compound & symmetry & system & functional & average volume per atom [Å3/atom] & experiment \\
\hline
Mo$_{4}$S$_{7}$Se & #8 & - & PBE+D3(BJ) & 18 & - \\
cubic perovskite BaNbO3 & Pm-3m & - & DFT (PBEsol) & 13 & volume = 13.18 Å³/atom (diffraction) \\
CdZnO$_{2}$ & #8 & (001) biaxial strain, ε = -1.5% & DFT (PBE) & 14 & - \\
TiMoRu$_{3}$Co$_{3}$ & #99 & P = 4 GPa & DFT (PBEsol) & 12 & - \\
rocksalt hafnium(IV) carbide & #225 & - & DFT-LDA & 12 & - \\
TiPtTe$_{4}$ & #10 & - & DFT-LDA & 25 & - \\
In$_{3}$AlSb$_{4}$ & #6 & - & LAK & 36 & - \\
ZrTaTi2Si4 & Pmmm & - & DFT (PBEsol) & 15 & - \\
elemental tin & #194 & - & DFT (PBE) & 36 & Sn (I41/amd): volume = 27.05 Å³/atom (diffraction) \\
niobium monophosphide & #109 & (100) biaxial strain, ε = +1.5% & DFT (PBEsol) & 16 & - \\
SnSi$_{7}$C$_{8}$ & #156 & - & PET-OMat-S (machine-learned potential) & 11 & - \\
W$_{4}$Se$_{7}$Te & #8 & - & GFN1-xTB (tight binding) & 19 & - \\
Hf2CrN3 & P-3m1 & - & SevenNet-l3i5 (machine-learned potential) & 11 & - \\
Co$_{4}$HfZrSi$_{4}$ & #12 & (010) biaxial strain, ε = +2% & MACE-MPA-0 (machine-learned potential) & 14 & - \\
rubidium hexafluorophosphate & #148 & - & DFT-LDA & 13 & - \\
InAl3N4 & Cm & -1% uniaxial strain along [001] & DFT (PBEsol) & 12 & - \\